At the GGA-PBE level, InLi2F3 (Immm) (at 4.5 GPa) shows a cell volume per atom of 12.0 Å³ per atom.

At the GGA-PBEsol level, Ga2Al3As3Sb2 (No. 160) (+3% (11-20) biaxial strain) shows a cell volume per atom of 26.4 Å³ per atom.

At the r2SCAN meta-GGA level, ZrCoBi (F-43m) (-1.5% uniaxial strain along [110]) shows a cell volume per atom of 19.6 Å³ per atom.

At the DFT-LDA level, Ga2Al3PSb4 (No. 160) (-1% (0001) biaxial strain) shows a cell volume per atom of 26.3 Å³ per atom.

According to r2SCAN meta-GGA, AlCu (No. 123) (ε_[110] = -1.5%, uniaxial) (remark: doubtful: it relaxed to a cell whose proportions differ from the given one's by over 8%) has a cell volume per atom of 13.0 Å³ per atom. When unstrained AlCu (C2/m) is measured, the volume is 14.03 Å³/atom (diffraction).

At the CHGNet 0.3.0 (machine-learned potential) level, Hg2Zn2SeSTe2 (No. 156) (ε_[0001] = +3%, uniaxial) shows a cell volume per atom of 29.4 Å³ per atom.

According to GGA-PBEsol, HfGeSi2O8 (No. 82) has a cell volume per atom of 9.3 Å³ per atom.

According to SevenNet-0 (machine-learned potential), YMn2O4 (No. 15) (+2% (001) biaxial strain) (remark: not the ground state) has a cell volume per atom of 13.6 Å³ per atom.

At the GGA-PBE level, cubic SrTiO3 shows a cell volume per atom of 12.2 Å³ per atom. When SrTiO3 (Pm-3m) is measured, the volume is 11.91 Å³/atom (diffraction).

According to GGA-PBE, HfZr2NbO8 (No. 25) (ε_[001] = +1.6%, uniaxial) has a cell volume per atom of 11.4 Å³ per atom.

At the GGA-PBEsol level, Ba4PtO6 (R-3c) shows a cell volume per atom of 17.3 Å³ per atom. As measured, it has a volume of 17.26 Å³/atom (diffraction).

At the GGA-PBE level, O3-NaCrO2 (No. 166) shows a cell volume per atom of 10.5 Å³ per atom.

According to GGA-PBE, cubic LaAlO3 (-1% (001) biaxial strain) has a cell volume per atom of 10.9 Å³ per atom. Experiment gives unstrained LaAlO3 (Pm-3m) a volume of 11.11 Å³/atom (diffraction).

At the PET-OMAD-S+D3(BJ) (machine-learned potential) level, CuAu-ordered Ga2PAs shows a cell volume per atom of 20.7 Å³ per atom.

At the PET-OMAD-S (machine-learned potential) level, YB6 (Pm-3m) shows a cell volume per atom of 9.7 Å³ per atom.

According to PET-OMAD-S (machine-learned potential), Sn7Si (No. 156) (+0.75% (10-10) biaxial strain) has a cell volume per atom of 33.0 Å³ per atom.